{"compound": "B₄PAsSb₂", "space_group": "#38", "system": "(010) plane strained biaxially by -1.5%", "method": "DFT (PBEsol)", "calculated smallest valence-to-conduction band gap at the same k-point [eV]": 0.457}
{"compound": "SnSiO4", "space_group": "Cmmm", "method": "SCAN", "calculated smallest valence-to-conduction band gap at the same k-point [eV]": 2.943}
{"compound": "chalcopyrite GaAgSe₂", "method": "SOGGA", "calculated smallest valence-to-conduction band gap at the same k-point [eV]": 0.279, "measured": "band gap = 1.8 eV (powder, optical band gap)"}
{"compound": "BeCd2S2Se", "space_group": "Imm2", "method": "WC", "calculated smallest valence-to-conduction band gap at the same k-point [eV]": 1.127}
{"compound": "Al₇P₂As₃Sb₂", "space_group": "#160", "method": "B3PW91", "calculated smallest valence-to-conduction band gap at the same k-point [eV]": 1.699}
{"compound": "GaAuSe₂", "space_group": "#84", "system": "(110) plane strained biaxially by +2%", "method": "MGGAC", "calculated smallest valence-to-conduction band gap at the same k-point [eV]": 3.488}
{"compound": "NbAlSr₂O₆", "space_group": "#87", "method": "DD-r2SCANH+SOC", "calculated smallest valence-to-conduction band gap at the same k-point [eV]": 5.518}
{"compound": "Mg₄CdS₄Se", "space_group": "#119", "system": "under biaxial strain of -4.5% in the (110) plane, other dimensions fixed", "method": "HSE06 hybrid DFT", "calculated smallest valence-to-conduction band gap at the same k-point [eV]": 3.930}
{"compound": "As₄S₃O", "space_group": "#1", "system": "(001) plane strained biaxially by +3%", "method": "HSE06+D3(BJ)", "calculated smallest valence-to-conduction band gap at the same k-point [eV]": 0.986, "energy difference ΔE with respect to the unstrained lattice [meV atom⁻¹]": 10.38, "mean in-plane stress σ_∥ (positive = tensile) [GPa]": 2.544}
{"compound": "Ga6P4AsSb", "space_group": "P3m1", "method": "HISS", "calculated smallest valence-to-conduction band gap at the same k-point [eV]": 0.613, "directional harmonic mean hole mass ⟨1/m_h*⟩⁻¹ [m_0]": 0.225}
{"compound": "marcasite-type OsP₂", "method": "mTASK", "calculated smallest valence-to-conduction band gap at the same k-point [eV]": 1.406}
{"compound": "AlGa₃AsP₃", "space_group": "#25", "method": "PBE0", "calculated smallest valence-to-conduction band gap at the same k-point [eV]": 2.869}
{"compound": "HgCd3S2Se2", "space_group": "Pmm2", "system": "on the lattice of HgMg3S2Se2", "method": "GW (G0W0 from r2SCAN)", "calculated smallest valence-to-conduction band gap at the same k-point [eV]": 1.274}
{"compound": "Ag₂MgGeS₄", "space_group": "#111", "system": "in the MgAg₂SnS₄ lattice", "method": "LDA+SOC", "calculated smallest valence-to-conduction band gap at the same k-point [eV]": 0.581}
{"compound": "HRhS₂", "space_group": "#31", "system": "(010) plane strained biaxially by +2%", "method": "r2SCAN+D3(BJ)", "calculated smallest valence-to-conduction band gap at the same k-point [eV]": 0.646}
{"compound": "ZrSnTe4", "space_group": "I-4", "method": "r2SCAN meta-GGA", "calculated smallest valence-to-conduction band gap at the same k-point [eV]": 0.784}
{"compound": "TlYSSe", "space_group": "#187", "system": "uniaxial strain ∥ [0001]: -3.6%", "method": "HSE06 hybrid DFT", "calculated smallest valence-to-conduction band gap at the same k-point [eV]": 2.821, "energy difference ΔE with respect to the unstrained lattice [meV atom⁻¹]": 7.519, "tension-positive uniaxial stress [GPa]": -2.373}
{"compound": "ZnBeO₂", "space_group": "#122", "system": "(100) plane strained biaxially by +1.5%", "method": "DD-RSH-CAM", "calculated smallest valence-to-conduction band gap at the same k-point [eV]": 6.194}
{"compound": "PtNa₂Se₂", "space_group": "#36", "method": "GW (G0W0 from r2SCAN)", "calculated smallest valence-to-conduction band gap at the same k-point [eV]": 2.596}
{"compound": "InTaO4", "space_group": "F-43m", "method": "vdW-DF2", "calculated smallest valence-to-conduction band gap at the same k-point [eV]": 3.787}
{"compound": "AgGeTaO₅", "space_group": "#15", "method": "HSE06 hybrid DFT", "calculated smallest valence-to-conduction band gap at the same k-point [eV]": 4.055}
{"compound": "pyrochlore Ta₂Ca₂O₇", "method": "HSE06 hybrid DFT", "calculated smallest valence-to-conduction band gap at the same k-point [eV]": 3.768}
{"compound": "Al₄In₃P₄As₃", "space_group": "#160", "system": "in the In₃Ga₄P₄As₃ lattice", "method": "optB86b-vdW", "calculated smallest valence-to-conduction band gap at the same k-point [eV]": 0.872}
{"compound": "CsBrF₂", "space_group": "#166", "system": "(0001) plane strained biaxially by +0.75%", "method": "r2SCAN meta-GGA", "calculated smallest valence-to-conduction band gap at the same k-point [eV]": 3.734}